{"compound": "Cs3AuCl2", "space_group": "I4/mmm", "method": "MACE-MPA-0 (machine-learned potential)", "bulk elastic modulus [GPa]": 11}
{"compound": "tetragonal KGaSe2", "space_group": "No. 140", "method": "PBEsol", "bulk elastic modulus [GPa]": 26}
{"compound": "Be4ZnCdSe6", "space_group": "P1", "method": "PBEsol", "bulk elastic modulus [GPa]": 71}
{"compound": "orthorhombic In2Al3As3P2", "space_group": "No. 44", "method": "PBEsol", "bulk elastic modulus [GPa]": 70}
{"compound": "tetragonal Rb2NiBr5", "space_group": "No. 107", "method": "PBEsol", "bulk elastic modulus [GPa]": 13}
{"compound": "triclinic CsB3S5", "space_group": "No. 1", "method": "MACE-MPA-0 (machine-learned potential)", "bulk elastic modulus [GPa]": 23}
{"compound": "cubic RuPtP", "space_group": "No. 216", "method": "BLYP", "bulk elastic modulus [GPa]": 185}
{"compound": "monoclinic In4SiO8", "space_group": "No. 12", "method": "HSE06", "bulk elastic modulus [GPa]": 99}
{"compound": "tetragonal Ti3RuRh2", "space_group": "No. 123", "method": "PBEsol", "bulk elastic modulus [GPa]": 217}
{"compound": "KLiZnO2", "space_group": "P3m1", "method": "MACE-MPA-0 (machine-learned potential)", "bulk elastic modulus [GPa]": 66}
{"compound": "HfTaNbAu", "space_group": "I4/mmm", "method": "PBEsol", "bulk elastic modulus [GPa]": 176}
{"compound": "orthorhombic Cs4Zn4AsP3", "space_group": "No. 44", "method": "PBEsol", "bulk elastic modulus [GPa]": 37}
{"compound": "orthorhombic Y2Si3", "space_group": "No. 43", "method": "PBEsol", "bulk elastic modulus [GPa]": 98}
{"compound": "CuHg2BSe2S2", "space_group": "Pmn21", "method": "SevenNet-l3i5 (machine-learned potential)", "bulk elastic modulus [GPa]": 60}
{"compound": "trigonal Ga4Bi2AsSb", "space_group": "No. 156", "method": "MACE-MPA-0 (machine-learned potential)", "bulk elastic modulus [GPa]": 45}
{"compound": "tetragonal In4GaAl3Sb8", "space_group": "No. 115", "method": "PBEsol", "bulk elastic modulus [GPa]": 48}
{"compound": "GeSi2C2Sn", "space_group": "P3m1", "method": "PET-OMat-S (machine-learned potential)", "bulk elastic modulus [GPa]": 108}
{"compound": "tetragonal CuZr2As3", "space_group": "No. 115", "method": "N12", "bulk elastic modulus [GPa]": 126}
{"compound": "Hf4Si3GeS4", "space_group": "I-42m", "method": "rVV10", "bulk elastic modulus [GPa]": 127}
{"compound": "face-centered cubic Ru", "method": "PBEsol", "bulk elastic modulus [GPa]": 345, "experimental value": "Ru (hcp, P63/mmc): bulk modulus = 319.1 GPa (powder, 300 K, XRD compression curve to 151 GPa)"}
{"compound": "orthorhombic CoCu", "space_group": "No. 38", "method": "MACE-MPA-0 (machine-learned potential)", "bulk elastic modulus [GPa]": 153}
{"compound": "tetragonal YFe2P2", "space_group": "No. 139", "method": "PBEsol", "bulk elastic modulus [GPa]": 170}
{"compound": "rhombohedral MgLa2HfO6", "space_group": "No. 146", "method": "MACE-MPA-0 (machine-learned potential)", "bulk elastic modulus [GPa]": 104}
{"compound": "monoclinic InAl2NAs2", "space_group": "No. 8", "method": "SevenNet-0 (machine-learned potential)", "remark": "doubtful: it relaxed to a cell whose proportions differ from the given one's by over 8%", "bulk elastic modulus [GPa]": 70}
{"compound": "orthorhombic WPdCo", "space_group": "No. 63", "method": "PET-OMat-S (machine-learned potential)", "bulk elastic modulus [GPa]": 245}
{"compound": "monoclinic Ba3SrAg4Te6", "space_group": "No. 8", "method": "PET-OMAD-S (machine-learned potential)", "bulk elastic modulus [GPa]": 37}
{"compound": "cubic Mn3Ni", "space_group": "No. 221", "method": "r2SCAN", "remark": "doubtful", "bulk elastic modulus [GPa]": 294}
{"compound": "cubic BaCaAuAs", "space_group": "No. 216", "method": "PET-OMAD-S (machine-learned potential)", "bulk elastic modulus [GPa]": 46}
{"compound": "orthorhombic AgPSe", "space_group": "No. 62", "method": "PET-MAD-S 1.6 (machine-learned potential)", "bulk elastic modulus [GPa]": 49}
{"compound": "orthorhombic TaPd3", "space_group": "No. 59", "method": "MACE-MPA-0 (machine-learned potential)", "bulk elastic modulus [GPa]": 200}
{"compound": "hexagonal Ru5Ir", "space_group": "No. 189", "method": "PET-MAD-S 1.6 (machine-learned potential)", "bulk elastic modulus [GPa]": 267}
{"compound": "trigonal ZrNiAuAl", "space_group": "No. 164", "method": "PET-OMat-S (machine-learned potential)", "bulk elastic modulus [GPa]": 138}